compound, symmetry, system, functional, remark, result, experiment
stannite Cu2HgSiTe4, I-42m, "C substituting for Si, 1 in 4", HSE06, -, computed widest gap near the Fermi level 0.513 eV; computed gap between filled and empty levels 0.513 eV, -
Pt2SnS4Se2, P3m1, "neutral Se-on-Sn antisite, simulation box of 36 atoms", mBEEF, -, computed widest gap near the Fermi level 0.967 eV; computed gap between filled and empty levels 0.967 eV, -
VMgO3, Cmcm, "Na-on-Mg substitution, sublattice concentration 1/6", HSE06, doubtful: the result may owe much to the strain of another method's geometry, computed widest gap near the Fermi level 1.193 eV; computed gap between filled and empty levels 1.135 eV, -
BiCu2LaO2Se2, P4mm, -, HSE06, -, computed widest gap near the Fermi level 1.030 eV; computed gap between filled and empty levels 1.030 eV, -
NbLiTe2, P6_3/mmc, -, LDA, -, computed widest gap near the Fermi level 0.480 eV; computed gap between filled and empty levels 0.480 eV, -
ordered Mg0.75Cd0.25O, Pmn2_1, "Sb-on-Mg substitution (site 1 of 2), sublattice concentration 1/12", HSE06, -, computed widest gap near the Fermi level 2.377 eV; computed gap between filled and empty levels 0.000 eV, -
SnGa2In2O8, C2/m, "neutral Sn-on-In antisite, simulation box of 39 atoms", r2SCAN, -, computed widest gap near the Fermi level 2.050 eV; computed gap between filled and empty levels 0.000 eV, -
BaV2P4O14, P-1, -, HSE12s, doubtful, computed widest gap near the Fermi level 4.310 eV, -
orthorhombic SiS2, Ibam, "V substituting for Si, 1 in 12", r2SCAN+D3(BJ), -, computed widest gap near the Fermi level 1.009 eV; computed gap between filled and empty levels 1.009 eV, -
InTeI, C2/m, -, r2SCANh, -, computed widest gap near the Fermi level 1.942 eV; computed gap between filled and empty levels 1.942 eV, -
Cd3MgS2Se2, Amm2, "neutral Se-on-S antisite (next to 4 Cd), simulation box of 32 atoms", DD-RSH-CAM, -, computed widest gap near the Fermi level 2.689 eV; computed gap between filled and empty levels 2.689 eV, -
Co5Ta4Sb5, I-4, "neutral Co-site vacancy (8-fold site), simulation box of 28 atoms", PBEsol+U, -, computed widest gap near the Fermi level 0.670 eV; computed gap between filled and empty levels 0.000 eV, -
TiAg2BaF8, P2/m, -, DD-r2SCANH, -, computed widest gap near the Fermi level 5.955 eV; computed gap between filled and empty levels 5.955 eV, -
Zn2BiVO6, P-1, "P substituting for O (site 1 of 6), 1 in 24", r2SCAN, doubtful, computed widest gap near the Fermi level 0.975 eV, "undoped Zn2BiVO6 (P-1): band gap = 2.4 eV (powder, diffuse reflectance)"
Pt3Rb2Se4, Fmmm, "Ba-on-Rb substitution, sublattice concentration 1/8", TASK, -, computed widest gap near the Fermi level 1.543 eV; computed gap between filled and empty levels 0.000 eV, -
Cs2RbGaF6, Fm-3m, "neutral Rb vacancy, 40-atom cell", r2SCAN, -, computed widest gap near the Fermi level 7.210 eV; computed gap between filled and empty levels 0.000 eV, -
AlGaB2P4, Cm, "neutral B-site vacancy (site 1 of 2), simulation box of 32 atoms", r2SCAN, -, computed widest gap near the Fermi level 0.729 eV; computed gap between filled and empty levels 0.000 eV, -
MgZn2Se2Te, Imm2, -, HSE06, -, computed widest gap near the Fermi level 2.140 eV; computed gap between filled and empty levels 2.140 eV, -
InNaGe2O6 pyroxene, -, "N-on-O substitution (2-fold site), sublattice concentration 1/24", r2SCAN0, -, computed widest gap near the Fermi level 4.404 eV; computed gap between filled and empty levels 4.404 eV; net spin moment of the cell 1 μB; largest spin moment on one atom 0.700 μB, -
O1-NiO2, -, "Be-on-Ni substitution, sublattice concentration 1/9", M11, -, computed widest gap near the Fermi level 1.431 eV; computed gap between filled and empty levels 0.000 eV; net spin moment of the cell 2 μB; largest spin moment on one atom 0.355 μB, -
Ga7AlP4As4, R3m, -, HSE03, -, computed widest gap near the Fermi level 1.828 eV; computed gap between filled and empty levels 1.828 eV, -
ordered Sn0.125Si0.875, I-42m, "Ga-on-Sn substitution, sublattice concentration 1/4", PBEsol, -, computed widest gap near the Fermi level 0.279 eV; computed gap between filled and empty levels 0.000 eV, -
Rb2Cu2HfTe4, C222, -, r2SCAN, -, computed widest gap near the Fermi level 1.612 eV; computed gap between filled and empty levels 1.612 eV, -
Sn3Pb5S8, Pmm2, "neutral Sn-on-Pb antisite (site 1 of 4), simulation box of 32 atoms", r2SCAN, "doubtful: the cells may differ in a second way, such as a distortion that only some of them made, so their differences needn't come from the stated change", computed widest gap near the Fermi level 0.236 eV; computed gap between filled and empty levels 0.236 eV, -